| Compound | Symmetry | Method | Theoretical VBM–CBM gap [eV] | observed |
|---|---|---|---|---|
| sodium bismuth sulfide | I4$_1$/amd, #141 | r2SCAN | 1.1 | NaBiS2 (alloy, Fm-3m): band gap 1.4 eV (nanostructure, optical absorption) |